Calculated properties

Task: estimate the r²SCAN result for the rubidium sodium iron oxide Rb$_{2}$Na$_{3}$FeO$_{4}$ [Ibam, #72].
Answer: maximum spin magnetic moment on a single atom 3.900 Bohr magnetons

Task: estimate the PET-MAD-S 1.6 (machine-learned potential) result for GeSi4C5 [P3m1] (remark: without LO-TO splitting).
Answer: highest phonon wavenumber at q = 0 (without LO–TO splitting) 907 cm⁻¹

Task: estimate the r²SCAN result for In$_{6}$GaSbAs$_{6}$ [R3m, #160] (1 GPa).
Answer: cell volume per atom 28 Å3/atom

Q: What does MACE-MPA-0 (machine-learned potential) give for the magnesium zinc scandium oxide MgZnSc$_{4}$O$_{8}$ [F$\bar{4}$3m, #216]?
A: The isotropic shear modulus μ (Hill approximation) is 70.24 GPa, the E$_{VRH}$ is 182.1 GPa, the elastic constant C$_{11}$ is 217.8 GPa, the elastic constant C$_{12}$ is 114.4 GPa and the elastic constant C$_{44}$ is 86.24 GPa.

Q: What does PBE+D3 give for Li$_{5}$SbO$_{5}$ [C2/m, #12] (remark: doubtful)?
A: The hole conductivity effective mass (directional harmonic mean) is 1.420 m_e.

Q: What does GGA-PBE give for LaInV2O8 [I-4m2]?
A: The effective mass of electrons is 1.52 m_e.

Q: What does GGA-PBE give for ordered Cd$_{0.5}$Zn$_{0.5}$S [P$\bar{4}$m2, #115]?
A: The lowest zone-center optical phonon frequency (negative if imaginary) is 69.53 cm⁻¹.

Q: What does vdW-DF-cx give for PZT 50/50 [R3m, #160]?
A: The total-energy difference E − E_Pmm2 is -6.78 meV/atom.

Q: What does PET-OMAD-S (machine-learned potential) give for ordered Ge$_{0.25}$Si$_{0.75}$ [P$\bar{4}$m2, #115] (+3.6% equibiaxial strain in (100), other strain components zero)?
A: The lowest zone-center optical phonon frequency (negative if imaginary) is 128.8 cm⁻¹.

Task: estimate the GGA-PBE result for the calcium titanium niobium oxide Ca$_{2}$TiNbO$_{6}$ [P4/mmm, #123] (remark: doubtful: the k-mesh, or the interpolation on it, may be too coarse).
Answer: electronic DOS in a window of about ±0.2 eV centered on the Fermi energy 0.189 states/eV per atom

Task: estimate the GGA-PBEsol result for cubic perovskite rubidium magnesium fluoride [Pm$\bar{3}$m, #221].
Answer: calculated band gap E$_{g}$ 7.1 eV

Q: What does MACE-MPA-0 (machine-learned potential) give for In$_{6}$PAs$_{5}$ [P3m1, #156]?
A: The E$_{f}$ is -0.2 eV per atom.

Q: What does GGA-PBEsol give for Co2Ni2GeSi3 [Pm]?
A: The calculated density is 6.822 g/cm³, the nearest-neighbor distance averaged over all atoms is 2.267 Å, the a-axis length is 5.224 Å, the unit-cell parameter b is 3.152 Å, the length of lattice vector c is 5.796 Å and the angle between the a and c axes of the conventional cell is 90.30 degrees.

Q: What does GGA-PBE give for NiAs-type scandium monotelluride ((0001) in-plane biaxial strain of +2%)?
A: The cell volume per atom is 26 Å3/atom.

Task: estimate the GGA-PBEsol result for LaLuO3 [P3m1].
Answer: bulk modulus B 136 GPa

Q: What does WC give for the platinum titanium silicide Pt$_{4}$TiSi$_{3}$ [Pm, #6]?
A: The electronic DOS in a window of about ±0.2 eV centered on the Fermi energy is 0.352 states/eV per atom.

Task: estimate the mBJ result for HfGe$_{3}$O$_{8}$ [C2/m, #12].
Answer: hole conductivity effective mass (directional harmonic mean) 1.775 m_e

Q: What does MACE-MPA-0 (machine-learned potential) give for NaBiS2 [R-3m] (+2.25% biaxial strain in the (0001) plane, other dimensions held)?
A: The total energy per atom referenced to zero strain is 7.827 meV/atom and the average in-plane normal stress (+ tensile, − compressive) is 2.167 GPa.

Q: What does GGA-PBE give for the tantalum niobium carbide Ta$_{2}$Nb$_{4}$C$_{3}$ [P$\bar{3}$m1, #164] (remark: doubtful)?
A: The electronic DOS in a window of about ±0.2 eV centered on the Fermi energy is 0.330 states/eV per atom.

Q: What does GGA-PBEsol give for CoPtGeSi [Pm]?
A: The electronic DOS in a window of about ±0.2 eV centered on the Fermi energy is 0.230 states/eV per atom.

Task: estimate the PET-OMAD-S+D3(BJ) (machine-learned potential) result for ordered Mg$_{0.5}$Zn$_{0.5}$O [Cm, #8] ((001) in-plane biaxial strain of +1.5%).
Answer: total energy per atom referenced to zero strain 2.735 meV/atom and average in-plane normal stress (+ tensile, − compressive) 2.495 GPa

Task: estimate the r²SCAN result for nickel(II) oxide [P6$_{3}$/mmc, #194].
Answer: total magnetic moment per atom 0.0 μB/atom

Q: What does GGA-PBE give for cotunnite-type zirconium dioxide?
A: The calculated density is 6.603 g/cm³, the nearest-neighbor distance averaged over all atoms is 2.164 Å, the a-axis length is 5.603 Å, the unit-cell parameter b is 3.376 Å, the length of lattice vector c is 6.553 Å and the d$_{min}$(Zr–any atom) is 2.162 Å.
As measured, ZrO2 (phase not stated) has a density of 5.76 g/cm³.

Q: What does HSE give for ScBN2 [R3m] (on the lattice of InBN2)?
A: The calculated minimum direct band gap is 3.874 eV.

Task: estimate the GGA-PBEsol result for lanthanum oxyfluoride [F$\bar{4}$3m, #216].
Answer: static dielectric constant 16

Q: What does LDA give for the barium tin zirconium oxide BaSnZr$_{2}$O$_{6}$ [Pmm2, #25]?
A: The cell volume per atom is 14 Å3/atom.

Task: estimate the PET-OMAD-S (machine-learned potential) result for the hafnium niobium nitride HfNbN$_{2}$ [C2/m, #12].
Answer: E$_{f}$ -1.4 eV per atom

Task: estimate the PET-MAD-S 1.6+D3(BJ) (machine-learned potential) result for GaSc2N3 [P-3m1].
Answer: elastic constant C$_{44}$ 111.6 GPa, ν$_{H}$ 0.257, longitudinal sound velocity v$_{l}$ (polycrystalline) 8.675 km s⁻¹, v$_{t}$ (polycrystal) 4.959 km s⁻¹ and elastic Debye temperature θ$_{D}$ 748.9 K

Task: estimate the GGA-PBEsol result for rock-salt yttrium monotelluride [Fm$\bar{3}$m, #225].
Answer: cell volume per atom 28 Å3/atom
Measurements on it find a volume of 28.57 Å³/atom (diffraction).

Task: estimate the GGA-PBEsol result for titanium monosilicide [Cmmm, #65] (shear strain of +2.25% between the [010] and [001] directions).
Answer: electronic DOS in a window of about ±0.2 eV centered on the Fermi energy 0.554 states/eV per atom, average Fermi velocity 4.412 10⁵ m/s, total energy per atom referenced to zero strain 0.065 meV/atom and tangential stress 0.181 GPa

Q: What does rigid-ion Morse (force field) give for Zr3GeO8 [Immm]?
A: The isotropic shear modulus μ (Hill approximation) is 115.9 GPa and the E$_{VRH}$ is 302.8 GPa.

Task: estimate the GLLB-SC result for TiSi$_{2}$C$_{3}$ [P3m1, #156] ((0001) in-plane biaxial strain of -1.5%).
Answer: hole conductivity effective mass (directional harmonic mean) 0.864 m_e